Computed values

| formula | symmetry | system | method | remark | result | expt. |
|---|---|---|---|---|---|---|
| YTaN2O | P4mm | at 10 GPa | DFT-PBEsol | - | hole effective mass (harmonic mean over directions) 0.388 m₀; Hill shear modulus 70.05 GPa; Hill-averaged Young's modulus 188.2 GPa; C11 337.3 GPa; C12 153.4 GPa | - |
| H3CdSCl3 | Pm, No. 6 | - | r2SCAN+D3(BJ) | doubtful | hole effective mass (harmonic mean over directions) 0.613 m₀ | - |
| MgSn2Zn3O6 | P4mm | - | DFT (LDA) | - | hole effective mass (harmonic mean over directions) 0.845 m₀ | - |
| high-temperature La2WO6 | - | under biaxial strain of -1.5% in the (001) plane | rev-vdW-DF2 | doubtful | hole effective mass (harmonic mean over directions) 2.420 m₀ | - |
| BaGe2Te3 | P-3m1, No. 164 | using the BaSn2Te3 cell parameters | DFT-r2SCAN | doubtful | hole effective mass (harmonic mean over directions) 0.598 m₀ | - |
| HgSe | Pnma, No. 62 | - | r2SCAN+rVV10 | - | hole effective mass (harmonic mean over directions) 0.618 m₀ | HgSe (zinc blende, F-43m): hole mass 0.78 m_e |
| GaAl6P7 | R3m, No. 160 | - | DFT-PBEsol | - | hole effective mass (harmonic mean over directions) 0.348 m₀ | - |
| La2S2Se | R-3m, No. 166 | - | rev-vdW-DF2 | - | hole effective mass (harmonic mean over directions) 0.986 m₀; Hill shear modulus 9.03 GPa; Hill-averaged Young's modulus 24.51 GPa; C11 80.35 GPa; C12 30.01 GPa | - |
| MgZn5S6 | C222, No. 21 | -1% axial strain in the [001] direction | AM05 | - | hole effective mass (harmonic mean over directions) 0.503 m₀ | - |
| YAuSnS3 | Cmcm | +1.5% biaxial strain in the (001) plane, other dimensions held | DFT-PBEsol | - | hole effective mass (harmonic mean over directions) 0.342 m₀; strain energy 2.843 meV atom⁻¹; average of the two in-plane principal stresses (tension taken as positive) 1.345 GPa | - |
| Sr2PI | R-3m, No. 166 | using the Sr2AsI cell parameters | DFT-PBEsol | - | hole effective mass (harmonic mean over directions) 0.703 m₀; Hill shear modulus 17.77 GPa; Hill-averaged Young's modulus 43.63 GPa; C11 56.98 GPa; C12 14.09 GPa | - |
| C16H12O2S9 | P-1, No. 2 | - | PBEsol+D3(BJ) | - | hole effective mass (harmonic mean over directions) 3.481 m₀ | - |
| Ga4TeSeS2 | - | isolated sheet, uniaxial strain εxx = +0.75%, x ∥ shortest lattice vector | DFT-PBEsol | - | hole effective mass (harmonic mean over directions) 0.220 m₀; strain energy 0.311 meV atom⁻¹; uniaxial stress as force per unit width (positive for tension) 0.530 N/m | - |
| Bi2O2Se | I4/mmm, No. 139 | +0.75% shear, axes [001] and [100] | DFT (LDA) | doubtful | hole effective mass (harmonic mean over directions) 0.463 m₀ | unstrained Bi2O2Se (I4/mmm): hole mass 0.3 m_e (single crystal, transverse, ARPES) |
| C4H4GaI3N2 | P-1, No. 2 | under biaxial strain of -2.4% in the (010) plane | r2SCAN+D4 | doubtful | hole effective mass (harmonic mean over directions) 1.889 m₀ | - |
| ZnAs2F12 | P-1, No. 2 | external pressure of 4.5 GPa | optB88-vdW | doubtful | hole effective mass (harmonic mean over directions) 4.044 m₀ | - |
| GeSi5 | C222 | +1.5% biaxial strain in the (001) plane | GFN1-xTB (tight binding) | - | hole effective mass (harmonic mean over directions) 0.395 m₀; strain energy 3.881 meV atom⁻¹; average of the two in-plane principal stresses (tension taken as positive) 1.812 GPa | - |
| Cd3Be2S5 | Imm2, No. 44 | - | DFT-PBEsol | - | hole effective mass (harmonic mean over directions) 0.444 m₀; Hill shear modulus 28.65 GPa; Hill-averaged Young's modulus 75.94 GPa; Poisson's ratio (Hill) 0.325; longitudinal wave speed cL in a polycrystal 5.070 km/s | - |
| Sr2Ca2Sb2Se | I4/mmm, No. 139 | using the Ba2Ca2Sb2Se cell parameters | DFT (LDA) | - | hole effective mass (harmonic mean over directions) 0.210 m₀ | - |
| Cs2MgSnSe4 | I-42m | - | WC | - | hole effective mass (harmonic mean over directions) 0.578 m₀ | - |
| CO2 | P42/mnm | - | DFT (LDA) | doubtful | hole effective mass (harmonic mean over directions) 2.658 m₀ | - |
| vacancy-ordered double perovskite Rb2SeBr6 | Fm-3m | at 2 GPa | mTASK | - | hole effective mass (harmonic mean over directions) 1.626 m₀ | - |
| C4H8Cl2N8Zn | P2_1/c, No. 14 | - | r2SCAN+rVV10 | - | hole effective mass (harmonic mean over directions) 6.226 m₀ | - |
| K2SCl4I2 | I4/mmm | - | DFT (LDA) | - | hole effective mass (harmonic mean over directions) 0.784 m₀ | - |